According to r²SCAN, Ba2SrV2O8 (space group R3m) has a mass density of 4.96 g/cm^3, a formation energy with respect to competing phases of 9 meV per atom and an E_coh of 6.05 eV/atom.
At the rev-vdW-DF2 level, BiAsSe3 (space group No. 160) shows a mean atomic volume of 25.9 Å^3/atom.
According to r²SCAN, K2CmF6 (space group No. 71) has a mean atomic volume of 16.7 Å^3/atom.
At the r²SCAN level, W2FeB2 (space group No. 127) shows a mass density of 14.06 g/cm^3, a formation energy with respect to competing phases of -26 meV per atom, an E_coh of 6.97 eV/atom and a DOS at the Fermi level of 0.35 per eV per atom.
Experimentally, Cs2O (R-3m) has a volume of 33.10 Å³/atom (diffraction). At the r²SCAN+rVV10 level, Cs2O (space group Pnma) shows a mean atomic volume of 32.3 Å^3/atom.
At the r²SCAN level, Hf2WRe3 (space group No. 194) shows a heat of formation of -0.38 eV/atom.
At the r²SCAN+rVV10 level, Ca4SeS3 (space group I-43m) shows a heat of formation of -2.44 eV/atom.
According to r²SCAN, LiV3O4 (space group No. 139) has a mean atomic volume of 9.1 Å^3/atom.
According to HSE06, ZnSiTe3 (space group No. 12) has a calculated Eg (direct) of 1.67 eV.
Experimentally, CoTiO3 (trigonal, R-3) has a formation enthalpy of -1207.5 kJ/mol (298 K). According to r²SCAN+U, CoTiO3 (space group No. 161) has a heat of formation of -2.49 eV/atom.
In the lab, Fe3Ga (Fm-3m) shows an ordered moment of 1.5 μB (for Fe, 298 K, site A). According to PBE, D03 Fe3Ga (space group Fm-3m) has a largest atomic magnetic moment of 2.43 μB, a saturation magnetic polarisation Js of 1.51 T, an unsigned degree of spin polarisation at EF of 35 % and an energy change from FM to the most stable non-FM ordering of 63 meV per magnetic atom.
According to r²SCAN+U, Tl2Mn(H2P2O7)2(O2) (space group No. 12) (remark: the magnetic order is undecided) has a largest atomic magnetic moment of 3.93 μB, a saturation magnetic polarisation Js of 0.10 T, an unsigned degree of spin polarisation at EF of 100 % and an energy change from FM to the most stable non-FM ordering of 1 meV per magnetic atom.
At the r²SCAN level, SrCdOsO5 (space group No. 15) shows a mean atomic volume of 13.6 Å^3/atom.
According to HSE06, SrLu2O4 (space group No. 227) has a calculated band-gap energy of 4.91 eV.
At the r²SCAN level, NpTa2O6 (space group No. 123) shows a mass density of 9.32 g/cm^3, a formation energy with respect to competing phases of 41 meV per atom, an E_coh of 7.31 eV/atom and a DOS at the Fermi level of 0.29 per eV per atom.
At the r²SCAN+rVV10 level, LiO2 (space group No. 166) (remark: the magnetic order is undecided) shows a largest atomic magnetic moment of 0.32 μB, a saturation magnetic polarisation Js of 0.00 T, an unsigned degree of spin polarisation at EF of 0.0 % and an energy change from FM to the most stable non-FM ordering of -3 meV per magnetic atom.
At the r²SCAN level, LiInS2 (space group No. 8) (remark: the crystal is unstable) shows an energy liberated on incorporation of O2 of 4.64 eV per molecule.
According to PBE, TaRhSi (space group No. 62) has a B0 of 237 GPa.
At the r²SCAN level, V3Ni6C2 (space group I4/mmm) shows a mean atomic volume of 10.3 Å^3/atom.
At the G0W0@r²SCAN level, LuTaO4 (space group No. 88) (start: r²SCAN) shows a lowest direct r2SCAN+G0W0 bandgap of 6.68 eV and a smallest vertical gap minus band gap by single-shot GW on r2SCAN orbitals of 0.10 eV.
At the r²SCAN+rVV10 level, Bi2MnO3F3 (space group P21) shows a mass density of 8.01 g/cm^3, a formation energy with respect to competing phases of 43 meV per atom and an E_coh of 4.35 eV/atom.
At the r²SCAN level, Be3SeS2 (space group P3m1) shows a heat of formation of -1.11 eV/atom.
At the r²SCAN level, Na2UTiO6 (space group No. 148) shows a mean atomic volume of 12.3 Å^3/atom.
According to r²SCAN, TaCo2B4 (space group No. 131) has a B0 of 315 GPa.